First-principles data

V₃TaO₈ [Cmmm, No. 65] / PBE / theoretical density: 6.048 g cm⁻³ / mean nearest-neighbor separation: 1.957 Å / unit-cell edge length a: 6.552 Å / b-axis length: 6.590 Å / c-axis lattice parameter: 5.873 Å / mean distance d_avg of the 6 nearest atoms from the V site: 1.961 Å
Al₂TiCo [P4/mmm, No. 123] / PBE / theoretical density: 4.808 g cm⁻³ / mean nearest-neighbor separation: 2.560 Å / unit-cell edge length a: 2.836 Å / c-axis lattice parameter: 6.904 Å / mean distance d_avg of the 8 nearest atoms from the Ti site: 2.839 Å
TiW₃S₄Se₄ [P6̄m2, No. 187] / PBE+D3(BJ) / theoretical density: 7.700 g cm⁻³ / mean nearest-neighbor separation: 2.475 Å / unit-cell edge length a: 3.251 Å / c-axis lattice parameter: 24.59 Å / mean distance d_avg of the 6 nearest atoms from the Ti site: 2.412 Å
wurtzite ZnTe / PBEsol / theoretical density: 5.725 g cm⁻³ / mean nearest-neighbor separation: 2.628 Å / unit-cell edge length a: 4.282 Å / c-axis lattice parameter: 7.050 Å / mean distance d_avg of the 4 nearest atoms from the Te site: 2.629 Å; vs expt.: a = 4.31, c = 7.09 Å (wurtzite, 298 K); ZnTe (zincblende, F-43m): density = 5.64 g/cm³
cubic BaTiO3 [Pm-3m], +3% biaxial strain in the (110) plane / PBE / theoretical density: 5.721 g cm⁻³ / mean nearest-neighbor separation: 2.187 Å / shortest O–neighbor distance in the first coordination shell: 2.023 Å / maximum first-shell O–neighbour separation r_max: 2.069 Å / strain along the (110) plane normal: -1.588 %; vs expt.: unstrained BaTiO3 (cubic perovskite, Pm-3m): density = 6 g/cm³
hexagonal WO3 [P6/mmm] / r2SCAN / theoretical density: 6.387 g cm⁻³ / mean nearest-neighbor separation: 1.906 Å / c-axis lattice parameter: 3.808 Å; vs expt.: a = 7.298, c = 3.899 Å (powder, diffraction); WO3 (P21/c): density = 7.16 g/cm³
rock-salt HfN [Fm-3m], +0.5% biaxial strain in the (001) plane / LDA / theoretical density: 14.26 g cm⁻³ / mean nearest-neighbor separation: 2.228 Å / shortest N–neighbor distance in the first coordination shell: 2.228 Å / maximum first-shell N–neighbour separation r_max: 2.243 Å / strain along the (001) plane normal: -0.168 %; vs expt.: unstrained HfN (NaCl type, Fm-3m): density = 13.8 g/cm³ (X-ray density)
CuAlTi₂ [P4mm, No. 99] / PBEsol / theoretical density: 5.207 g cm⁻³ / mean nearest-neighbor separation: 2.646 Å / unit-cell edge length a: 2.847 Å / c-axis lattice parameter: 7.330 Å / mean distance d_avg of the 14 nearest atoms from the Al site: 2.871 Å